* BaCaGa4P4 (P-3m1): MACE-MPA-0 (machine-learned potential) ΔH_f -0.7 eV atom⁻¹
* monoclinic SnPtS₄ (tin platinum sulfide) (C2/m): LDA (remark: doubtful: it includes the strain energy of another functional's geometry) ΔH_f -0.5 eV atom⁻¹
* tetragonal Sr₄Nb₂TiPbO₁₂ (P4/mmm): PBE ΔH_f -2.7 eV atom⁻¹
* monoclinic cesium strontium chloride (CsSrCl₃) (Cm): rev-vdW-DF2 (remark: doubtful) ΔH_f -2.5 eV atom⁻¹
* orthorhombic CdSnAsP (I2₁2₁2₁): r²SCAN+D3(BJ) (remark: doubtful: it includes the strain energy of another functional's geometry) ΔH_f -0.2 eV atom⁻¹
* monoclinic Zr₂As₃PS₁₂ (Pm): PBE ΔH_f -0.5 eV atom⁻¹
* monoclinic GaPN₂O (Cm): PBEsol ΔH_f -0.9 eV atom⁻¹
* monoclinic Sn₂GeSb₆S₃Te₉ (Cm): LDA (remark: doubtful: it includes the strain energy of another functional's geometry) ΔH_f -0.2 eV atom⁻¹
* In2Sb2Se3Te3 (Cm): LDA (remark: doubtful: it includes the strain energy of another functional's geometry) ΔH_f -0.3 eV atom⁻¹
* γ-silicon nitride (Fd3̄m): WC (remark: doubtful: it includes the strain energy of another functional's geometry) ΔH_f -1.2 eV atom⁻¹ [experiment: formation enthalpy = -776 kJ/mol (powder, oxide melt drop solution calorimetry)]
* monoclinic Hf₃W₃C₅ (hafnium tungsten carbide) (Cm): PBEsol ΔH_f -0.6 eV atom⁻¹
* monoclinic PtSSe (P2₁/m), sheet, 1L: optB88-vdW ΔH_f -0.3 eV atom⁻¹